According to PBE0@PBE, AlGaN2 in P3m1 (-1.5% uniaxial strain along [1-100], other dimensions held) has a calculated lowest direct bandgap of 4.691 eV.
According to PBE, Sn2SSe in R-3m has a mean atomic volume of 26.4 A^3/atom.
At the HSE06 level, ordered Ga0.4Al0.6Sb in #160 shows a calculated band gap E_g of 1.41 eV.
According to PET-OMat-S (machine-learned potential), Fe3Ge2 in #187 has a G_Hill of 62.27 GPa, a Young's modulus (Voigt–Reuss–Hill average) of 161.5 GPa, a single-crystal elastic constant C11 of 225.5 GPa, a single-crystal elastic constant C12 of 119.5 GPa, a single-crystal elastic constant C13 of 54.76 GPa and a single-crystal elastic constant C33 of 284.1 GPa.
At the r2SCAN level, ClFeSb in #31 (on the lattice of FeBiCl) shows a magnetization M of 1.03 μB/atom.
At the PBEsol level, AlGa2O6Sc in #146 (-0.75% biaxial strain in the (0001) plane) shows a lowest zone-center optical phonon frequency (negative if imaginary) of 174.2 cm-1, an average electronic part of the relative permittivity of 4.214, a directionally averaged long-wavelength refractive index of 2.053 and a Δn (n_e − n_o) of -0.049.
In the lab, In2O3 (cubic, Ia-3) shows an electron mass of 0.3 m_e. According to PBE, Rh2O3(III)-type indium oxide has an average electron effective mass of 0.13 m₀.
According to SevenNet-l3i5 (machine-learned potential), LaO2Se2Ta in #166 has a single-crystal elastic constant C44 of 40.83 GPa, a Poisson's ratio (Voigt–Reuss–Hill average) of 0.366, a polycrystalline longitudinal sound velocity of 4.612 km s⁻¹, a transverse sound velocity v_t of the polycrystalline aggregate of 2.119 km s⁻¹ and a Debye temperature from elastic constants of 266.6 K.
At the MACE-MPA-0 (machine-learned potential) level, BiGaIn2O6 in #146 shows a mean atomic volume of 13.0 A^3/atom.
At the PET-MAD-S 1.6 (machine-learned potential) level, Si5WZr4 in #166 (remark: without LO-TO splitting) shows a top zone-centre optical mode of 383 cm-1.
At the PBE level, MnNiSb in #216 (on the lattice of MnPtSb) shows a mean nearest-neighbour distance of 2.697 angstrom and a mean distance d_avg of the 8 nearest atoms from the Ni site of 2.697 angstrom.
According to PBE, FeMnO6Sr2 in #123 has a magnetization M of 0.67 μB/atom.
At the PBEsol level, Ni3Pd in #225 (at 8 GPa) shows a density of electronic states g(E) within roughly 0.2 eV on either side of the Fermi level of 1.596 states/eV per atom, a spin polarisation near the Fermi level of -61.30 % and a maximum local spin moment of 0.663 Bohr magnetons.
As measured, SrMnO3 (P63/mmc) at ambient pressure has a volume of 11.64 Å³/atom (diffraction). At the LDA level, SrMnO3 (strontium manganite) in #221 (at 4.5 GPa) shows a mean atomic volume of 10.4 A^3/atom.
At the SevenNet-l3i5 (machine-learned potential) level, O6SnSr2Ti in #25 (remark: without LO-TO splitting) shows a top zone-centre optical mode of 733 cm-1.
According to HSE06@PBE, a two-dimensional structure of PdTe2 (palladium ditelluride) (-2% biaxial strain in its plane) has a calculated lowest direct bandgap of 1.885 eV.
According to EAM (force field), AgCuTi2 in #99 (+1.5% biaxial strain in the (001) plane) (remark: doubtful: it relaxed to a cell whose proportions differ from the given one's by over 8%) has a mean atomic volume of 16.5 A^3/atom.
Experimentally, unstrained IrO2 (rutile, P42/mnm) has a highest zone-centre phonon of 752 cm⁻¹ (Raman scattering). According to MACE-MPA-0 (machine-learned potential), rutile-type iridium oxide (-1.5% biaxial strain in the (001) plane) (remark: without LO-TO splitting) has a top zone-centre optical mode of 703 cm-1.
According to AM05, Cu3GaNi3Ta in #47 has a density of electronic states g(E) within roughly 0.2 eV on either side of the Fermi level of 0.930 states/eV per atom.
At the PBE level, Fe4PtNi3 in C2/m (+1.5% biaxial strain in the (001) plane) shows a density of electronic states g(E) within roughly 0.2 eV on either side of the Fermi level of 0.653 states/eV per atom, a spin polarisation near the Fermi level of -48.49 %, a maximum local spin moment of 2.751 Bohr magnetons, a total energy per atom referenced to zero strain of 4.172 meV atom⁻¹ and a mean in-plane normal stress in the tension-positive convention of 3.671 GPa.
According to PBE, GeN8Si4Zr in #82 (-0.8% biaxial strain in the (001) plane) (remark: doubtful) has a reciprocal of the direction-averaged inverse hole effective mass of 2.161 m₀.
According to MS2, BiNbO6Pb2 in #25 has an average electron effective mass of 0.57 m₀.
According to MACE-MPA-0 (machine-learned potential), ordered Hf1.5Ti0.5NbN3 in #164 has a ΔE_f of -1.54 eV atom⁻¹.
According to revPBE, CVW in #31 (+0.8% uniaxial strain along [100]) has a density of electronic states g(E) within roughly 0.2 eV on either side of the Fermi level of 0.534 states/eV per atom.
According to PET-OMat-S (machine-learned potential), Al5AuCo4 in #8 has a bulk elastic modulus of 142 GPa.
At the LDA level, In3GaSbP3 in R3m (-1.5% biaxial strain in the (0001) plane) (remark: without LO-TO splitting) shows a top zone-centre optical mode of 322 cm-1.
According to PBEsol, Ba3HfTi2O9 in Cmm2 has a bulk elastic modulus of 149 GPa.
At the PBE+D3(BJ) level, ordered MoSSe0.25Te0.75 in #156 (+4.5% shear strain between [11-20] and [1-100]) shows a total energy per atom referenced to zero strain of 9.103 meV atom⁻¹ and a shear stress of 3.165 GPa.
According to rSCAN, fluorite-type nickel disilicide has a density of electronic states g(E) within roughly 0.2 eV on either side of the Fermi level of 0.272 states/eV per atom and a mean magnitude of the group velocity on the Fermi surface of 6.680 10⁵ m/s.
At the optB88-vdW level, O9Pb3Sn2Zr in #99 shows an average electron effective mass of 0.36 m₀.
According to r2SCAN, Co2Fe5Ni2Pt in #99 has a magnetization M of 2.08 μB/atom.
At the r2SCAN level, FeNiPt2 in #123 (remark: not the ground state) shows a ΔE_f of -0.31 eV atom⁻¹.